First-principles data

1. Hg₂Ge₂P₃As in C2: HSEsol theoretical bandgap 0.7 eV
2. Cd₄BeTe₅ in R3m, under uniaxial strain of +1% in the [0001] direction: HISS+SOC theoretical bandgap 1.7 eV
3. InGa2AlSb2As2 in Cm, -3% uniaxial strain along [001]: HSE06 hybrid DFT theoretical bandgap 0.8 eV
4. CeFeGe₃ in I4mm, under uniaxial strain of -2% in the [001] direction: HSE06 hybrid DFT theoretical bandgap 0.0 eV [measured: unstrained CeFeGe3 (I4mm): band gap = 0 eV (a metal, no gap)]
5. TaWNb₄ in Cmmm: vdW-DF2 theoretical bandgap 0.0 eV
6. BaMg₃Te₄ in Pm-3m: r²SCANh theoretical bandgap 0.8 eV
7. CaRuO₄ in I4₁/a: GGA-PBEsol (remark: doubtful: the gap is so narrow that the bands may be crossed or inverted) theoretical bandgap 0.1 eV
8. Cu₂CdSnSTe₃ in Cm: HSE06 hybrid DFT theoretical bandgap 0.8 eV